Calculated properties

PdRuFe4 in Cmme, #67 by GGA-PBE -> formation energy 0.11 eV/atom
HfTi3O8 in Cm, #8 by r²SCAN (remark: doubtful: it includes the strain energy of another functional's geometry) -> formation energy -3.46 eV/atom
FeCoNi in I4mm, #107 by GGA-PBE -> calculated band gap 0.00 eV
TaWTe4 in P-6m2, #187 by GGA-PBE (remark: doubtful: it includes the strain energy of another functional's geometry) -> formation energy -0.19 eV/atom
defect chalcopyrite HgAl2Se4, (110) biaxial strain, ε = +3% by HSE06@PBE -> calculated band gap 2.17 eV
Fe3Sn in Pm-3m, #221 by PET-OMat-S (machine-learned potential) -> volume 13.7 Å³/atom; vs experimental value: Fe3Sn (P63/mmc): volume = 13.98 Å³/atom (diffraction)
SnSi5C2Ge4 in Cm, #8, uniaxially strained by +0.8% along [100] by GGA-PBE -> lattice constant a 16.48 Å, lattice constant b 3.733 Å, lattice constant c 7.523 Å, density 4.229 g/cm³, mean distance to the nearest neighbour 2.152 Å, shortest distance from C to its first shell of neighbours 1.915 Å
Ge5SnN8 in I-4, #82 by LDA (remark: doubtful) -> formation energy -0.25 eV/atom
TbNi3Sn2 in P-62m, #189 by GGA-PBE -> volume 17.6 Å³/atom
Pb2Sn4SSe5 in Cm, #8 by SCAN (remark: doubtful: the gap is so narrow that the bands may be inverted) -> hole mass (harmonic mean over directions) 0.132 m_e
CuGaAsCl in I2_12_12_1, #24 by GGA-PBE -> formation energy -0.27 eV/atom
Ga4As3Sb in R3m, #160, ε_biax = -2.4% in the (0001) plane, all other strains zero by LDA -> energy relative to the unstrained cell 14.94 meV/atom, mean in-plane stress, positive in tension -4.439 GPa
cubic Laves phase CaNi2 by r²SCAN -> density of states within about 0.2 eV of the Fermi level 0.880 states/eV per atom
PbFeO2 in P4/mmm, #123 by GGA-PBE -> formation energy -0.95 eV/atom
Sr2ZrNbO6 in P4/mmm, #123 by revPBE -> volume 14.2 Å³/atom
HfZr in P-6m2, #187, ε_biax = +3% in the (0001) plane, all other strains zero by LDA -> density of states within about 0.2 eV of the Fermi level 0.941 states/eV per atom
In2GaTl2Sb5 in Imm2 by MACE-MPA-0 (machine-learned potential) -> volume 35.5 Å³/atom
cadmium gallium oxide in R3m, #160, [1-100], [0001] shear strain component = +3% by GGA-PBEsol -> mean electron effective mass 0.21 m_e
Co5Cu in P-62m, #189, uniaxially strained by +3.6% along [1-100] by GGA-PBEsol -> lattice constant a 4.364 Å, lattice constant c 3.974 Å, density 9.314 g/cm³, mean distance to the nearest neighbour 2.445 Å, shortest distance from Cu to its first shell of neighbours 2.458 Å, longest distance from Cu to its first shell of neighbours 2.547 Å
indium orthoniobate in Cmmm, #65, (001) biaxial strain, ε = +1% by HSE06@PBE -> calculated band gap 3.97 eV
Na4TaO4 in I4/m by SevenNet-0 (machine-learned potential) -> elastic constant C44 22.14 GPa
fcc copper by LDA -> density of states within about 0.2 eV of the Fermi level 0.279 states/eV per atom, mean Fermi velocity 11.48 10⁵ m/s, shear modulus (Hill average) 71.48 GPa, Young's modulus (Hill average) 191.7 GPa, elastic constant C11 247.7 GPa, elastic constant C12 177.8 GPa; vs experimental value: shear modulus = 44.1 GPa (polycrystal, 298 K, annealed), Young's modulus = 117 GPa (hard temper), C11 = 166.1 GPa (single crystal), C12 = 121.4 GPa (A1, single crystal, 298 K, adiabatic)
ZrSnSi2O8 in Immm, #71, (001) biaxial strain, ε = -1.5% by rigid-ion Morse (force field) -> volume 10.1 Å³/atom
Ge7Sn5 in R3, #146 by r²SCAN -> volume 27.7 Å³/atom
TaSbO5 in Pm, #6 by revTPSS -> hole mass (harmonic mean over directions) 1.971 m_e
Al3B5N8 in Imm2 by rev-vdW-DF2 -> volume 10.2 Å³/atom
Ni8GeSi7 in Cm, #8, (001) biaxial strain, ε = -0.8% by r²SCAN (remark: doubtful) -> energy relative to the unstrained cell 1.339 meV/atom
TaNbP2 in Imm2 by r²SCAN -> shear modulus (Hill average) 118.2 GPa, Young's modulus (Hill average) 297.3 GPa, Poisson's ratio (Hill average) 0.257, longitudinal speed of sound in a polycrystal 6.430 km/s, transverse speed of sound in a polycrystal 3.675 km/s, elastic Debye temperature 483.2 K
LaZnNO in P4/nmm, #129 by GGA-PBE -> volume 14.9 Å³/atom
Au2AlPbO4 in P-6m2, #187, (0001) biaxial strain, ε = +1% by GGA-PBE -> density of states within about 0.4 eV of the Fermi level 0.243 states/eV per atom, energy relative to the unstrained cell 1.019 meV/atom, mean in-plane stress, positive in tension 1.344 GPa
Cd3ZnBr8, sheet, on the lattice of Cd3ZnCl8 by LDA -> mean distance to the nearest neighbour 2.638 Å, height between the outermost atoms 3.351 Å, mean distance from the Br site to its 3 nearest neighbours 2.664 Å
magnesium orthogermanate in P-3m1, #164, (0001) biaxial strain, ε = +0.5% by r²SCAN -> hole mass (harmonic mean over directions) 4.414 m_e